First-principles data

crystal  symmetry  method  remark  E<sub>f</sub> [eV atom⁻¹]  measured
KRb2P  Fm-3m  HSE06  -  -0.10  -
rhombohedral Cd<sub>3</sub>Hg<sub>2</sub>S<sub>4</sub>Se  #160  LDA  -  -0.49  -
BaMgAu2Ga  I-4m2  HSE06  -  -0.59  -
trigonal LaSn<sub>2</sub>  #164  HSE06  -  -0.58  -
Cs4TlI4Cl  I4  PBEsol  -  -1.56  -
AlPO2S2  P1  SevenNet-0 (machine-learned potential)  -  -1.53  -
MgHg2Zn2Se5  I-4m2  PBEsol  -  -0.57  -
TaMnRh2  P4/mmm  BEEF-vdW  doubtful  -0.43  -
tetragonal AgAl<sub>2</sub>CuSe<sub>4</sub>  #82  SCAN  doubtful: it includes the strain energy of another functional's geometry  -0.70  -
trigonal F<sub>6</sub>InNaZr  #149  PBEsol  -  -3.06  -
tetragonal CsRb<sub>3</sub>S<sub>2</sub>  #115  SevenNet-l3i5 (machine-learned potential)  -  -1.02  -
orthorhombic AlCuNi<sub>2</sub>  #47  LAK  -  -0.29  AlCuNi2 (alloy, Pm-3m): formation enthalpy -155.6 kJ/mol, or -0.4032 eV/atom (high-temperature direct reaction calorimetry)
TiTa2Sb  P42/mmc  SevenNet-0 (machine-learned potential)  -  -0.22  -
orthorhombic MoTaW<sub>2</sub>Zr<sub>2</sub>  #38  LDA  doubtful: it includes the strain energy of another functional's geometry  0.08  -
orthorhombic Cl<sub>4</sub>Cs<sub>3</sub>Fr  #65  PBEsol  -  -2.00  -
trigonal AsAuGe  #156  r2SCAN  -  0.13  -